AlB2-type ZrB2 (P6/mmm, #191) | LDA | DOS within ~0.4 eV of EF 0.106 states/eV per atom | Hill shear modulus 254.0 GPa | E_VRH 577.2 GPa | single-crystal elastic constant C11 611.8 GPa | single-crystal elastic constant C12 60.22 GPa | single-crystal elastic constant C13 137.4 GPa [expt.: shear modulus 220 GPa (ceramic, >95% dense), Young's modulus 500 GPa (ceramic, 298 K), C11 567.8 GPa (single crystal, 300 K), C12 56.9 GPa (single crystal, 300 K), C13 120.5 GPa (single crystal, 300 K)]
PtRhIn4 (P4/mmm, #123), 1:1 superlattice | BLYP | DOS within ~0.4 eV of EF 0.456 states/eV per atom
Ca2Pb2AsP (P4mm) | PBEsol | DOS within ~0.4 eV of EF 0.251 states/eV per atom | Hill shear modulus 22.27 GPa | E_VRH 57.00 GPa | single-crystal elastic constant C11 75.69 GPa | single-crystal elastic constant C12 46.91 GPa | single-crystal elastic constant C13 20.59 GPa
YOs2 (Fd-3m, #227) | LDA+SOC | DOS within ~0.4 eV of EF 0.950 states/eV per atom